compound	symmetry	case	theory	remark	volume per atom [Å³/atom]	measured
InS (indium monosulfide)	I4/mmm, No. 139	-	PBEsol	-	28.6	InS (Pnnm): volume = 23.29 Å³/atom (diffraction)
Sb2O2Se	P21/m, No. 11	-	rVV10	-	22.9	-
Cd2SrWO6	C2/m	-	Hartree-Fock	-	14.2	-
Mg2Sc2Cu4B	I4/mmm, No. 139	-	PET-OMat-S (machine-learned potential)	-	15.5	-
NbF2Cl2	P2/c, No. 13	external pressure of 4.5 GPa	rVV10	-	17.4	-
SiGe3Cl8	Pm, No. 6	-	LDA	-	26.0	-
SnGe9	Imm2	-	r²SCAN	-	24.0	-
CaMo2O5	P21/m, No. 11	-	PBEsol	doubtful: it relaxed to a cell whose proportions differ from the given one's by over 8%	12.7	-
Rb2AuH5	I4mm, No. 107	-	HISS+SOC	-	19.9	-
Cs6B2AsP3	P1, No. 1	-	r²SCAN	-	37.9	-
Fe2Pd4CuPt	Cmmm, No. 65	-	MACE-MPA-0 (machine-learned potential)	-	14.4	-
K3ClBr2	P-3m1, No. 164	-	LDA	-	30.9	-
WAlO4	Cmmm, No. 65	-	SCAN	-	9.8	WAlO4 (C2/m): volume = 9.78 Å³/atom (diffraction)
Al4PSb3	P-4m2, No. 115	-	PET-OMat-S+D3(BJ) (machine-learned potential)	-	26.6	-
CuNiGe3O8	Cm	-	revPBE0	-	10.4	-
Cs2TeN2	R-3m	-	r²SCAN	-	36.2	-
SbNS2Cl6	Immm	-	r²SCAN+D3(BJ)	-	25.5	volume = 26.22 Å³/atom (diffraction)
Se	C2/m	at 1 GPa	rVV10	-	27.7	Se (P21/c) at ambient pressure: volume = 29.25 Å³/atom (150 K, diffraction)
LaCuNiGe2	I-4m2, No. 119	-	r²SCAN	-	17.7	-
Pt2Ag	I4/mmm, No. 139	-	SCAN+rVV10	-	15.4	-
SrCaAg2	Fm-3m, No. 225	-	HSE06	-	28.8	-
Y3PtGa3Si2	P-62m, No. 189	-	PBEsol	-	18.8	-
Bi2O2Te (bismuth oxytelluride)	I4/mmm, No. 139	+1% [001] uniaxial strain	HSE06	-	20.2	-
CaLa2PtAl3Ge2	Amm2, No. 38	-	PET-OMat-S (machine-learned potential)	-	22.1	-